DFT results

We ran HSE06, on the structure from HSEsol, of the electrons alone, at long wavelengths on Tl2SeBr4 (I4/mmm) and found that its index of refraction calculated with HSE06 is 2.137 and its HSE06 birefringence is 0.300.

When Zn4Te3S (Pmn21) is calculated with HSEsol, the ion-clamped dielectric constant is 6.89, the lowest zone-center optical phonon frequency is 46 1/cm and the ω_max(Γ) with LO–TO splitting is 318 1/cm.

When In3S4 (Fd-3m) is calculated with Meep, on r2SCAN, the wire-grid PER at 365 nm is 10.2 dB and the wire-grid transmission for the passed polarisation at 365 nm is 80 %.

We ran r2SCAN+rVV10 on the (100) facet of antimony tritelluride (Sb2Te3) (Pnma) and found that its valence band maximum below the vacuum level is 4.8 eV.

When B3 magnesia is calculated with DFT-r2SCAN, the highest piezoelectric coupling k² for thickness-longitudinal vibration is 6.3 %, the maximum longitudinal piezoelectric coefficient d33 is 5.1 pC/N, the e33,max is 0.90 C m⁻², the largest transverse piezoelectric stress coefficient e31,f of a film clamped in plane is 0.78 C m⁻², the g33,max is 90.8 mV m/N and the maximum energy harvesting figure of merit e31,f²/ε is 12.1 GPa.

We ran anisotropic Eliashberg theory in r2SCAN on Au6YSi2 (P4/mmm) and found that its superconducting transition temperature from anisotropic Eliashberg theory with the r2SCAN functional is 0.8 K.

When GaMg2AgTe4 (I-42m) (temperature: 300, mass of: Ag, mass: 24.3) is calculated with Boltzmann equation in r2SCAN, with Ag's mass set to 24.3, the share of κ_lat due to interband phonon tunnelling at 300 K (r2SCAN, Boltzmann equation, mass substitution on one element) is 1.16 %, the four-phonon scattering fraction for heat-carrying modes at 300 K from the Boltzmann transport equation with r2SCAN and an altered atomic mass for one element is 23.7 %, the phonon MFP at 50% κL accumulation at 300 K from the r2SCAN BTE with the atomic mass of one element modified is 136.1 nm, the BTE-calculated LTC along the a axis at 300 K using r2SCAN with one element assigned a different mass is 6.06 W/m-K, the phonon thermal conductivity along the b axis at T = 300 K from r²SCAN Boltzmann transport calculations with the mass of one atomic species modified is 6.06 W/m-K and the r²SCAN Boltzmann transport lattice thermal conductivity κ_lat along c at 300 K with an artificial mass for one element is 6.04 W/m-K.

When In2Zn5S8 (P3m1) is measured, the band gap is 2.88 eV (powder, diffuse reflectance). When In2Zn5S8 (I-4m2) is calculated with DFT-HSE06, the calculated Eg^dir is 2.63 eV.

We ran DFT-r2SCAN on the (001) surface of CuIn5S8 (P-42m) (remark: may be polar) and found that its surface energy γ is 0.4 J/m2.

When Ag3K2RbP2 (R-3m) is calculated with DFT-HSE06, the calculated Eg^dir is 1.70 eV.

We ran DFT-r2SCAN on Ba2VO4 (P21/c) (remark: the magnetic order is undecided) and found that its magnetic moment is 0.1 μB/atom.

We ran r2SCAN+rVV10 on TbTlCl4 (C2/c) and found that its density is 4.32 g cm⁻³ and its ΔE vs. competing phases is 75 meV per atom.

We ran HSE06+D3 on ordered ZnSe0.8S0.2 (R3m) and found that its magnetic moment is 0.0 μB/atom.

When TaMnSr2O6 (C2/m) is calculated with harmonic phonons in HSE06 (with PBEsol+U's Born charges), the HSE06 mean phonon frequency ⟨ω⟩ is 319 1/cm, the ZPE (HSE06) is 59.2 meV per atom, the HSE06-calculated lowest vibrational frequency among modes that double the unit cell (negative for an unstable mode) is 42 1/cm, the highest phonon wavenumber from the HSE06 hybrid functional is 855 1/cm, the 1D u_rms (O, 0 K, HSE06) is 0.0592 angstrom and the HSE06 mean force constant of O is 196 N/m.

When the (001) facet of silver metasilicate (Ag2SiO3) (P212121) is calculated with DFT-PBEsol, the surface energy γ is 0.7 J/m2.

When AlCoFe4 (P4/mmm) is calculated with DFT-r2SCAN, the largest atom-resolved magnetic moment is 2.91 Bohr magnetons, the Js is 1.97 T, the magnitude of the spin polarisation of the Fermi-level density of states is 47 % and the energy by which FM order is favored over the best competing order is 5 meV per magnetic atom.

When SbTe3 (001) (P4/mmm) is calculated with r2SCAN+rVV10, the electron work function is 4.2 eV.

When BeGeAs2 (I-42d) is calculated with r2SCAN+rVV10, the heat of formation is -0.2 eV atom⁻¹.

We ran r2SCAN+rVV10 on Pd2Zr (Immm) and found that its density is 9.93 g cm⁻³, its ΔE vs. competing phases is 16 meV per atom, its cohesion energy is 5.74 eV atom⁻¹ and its electronic density of states at the Fermi level N(EF) is 0.54 per eV per atom.

We ran DFT-r2SCAN on YSbTe (Pnma) (remark: the doped crystal may be unstable) and found that its λ (r2SCAN, electron doping of 0.1 e/atom) is 1.17, its α²F-weighted log-average phonon energy from r2SCAN with 0.1 excess electrons per atom is 9.0 meV, its anisotropic Tc at a doping of 0.1 electrons per atom (r2SCAN) is 10.1 K and its superconducting critical temperature Tc with 0.1 added electrons per atom in r2SCAN is 9.7 K.

We ran r2SCAN+rVV10 on Tl3Pb4Bi (Pmna) and found that its heat of formation is 0.0 eV atom⁻¹.

When HgCuAgGeTe4 (I-4) (temperature: 300) is calculated with Boltzmann equation in the hybrid HSE06 (remark: k-mesh untested), the HSE06-BTE ⟨κl⟩ at 300 K is 1.51 W/m-K, the smallest principal value of the HSE06 BTE lattice thermal conductivity tensor at 300 K is 1.46 W/m-K and the κL,max/κL,min at 300 K (HSE06, BTE) is 1.05.

When ZrAsTe (Immm) is calculated with r2SCAN+rVV10, the density is 6.85 g cm⁻³, the ΔE vs. competing phases is -13 meV per atom, the cohesion energy is 4.89 eV atom⁻¹ and the electronic density of states at the Fermi level N(EF) is 0.11 per eV per atom.

When In5CuSe4S4 (C2) (temperature: 600, bands: hse06, carriers: electrons, doping: 19) is calculated with r2SCAN's bands fitted to HSE06's (with spin-orbit coupling), the Eg used (HSE06+SOC) is 1.52 eV.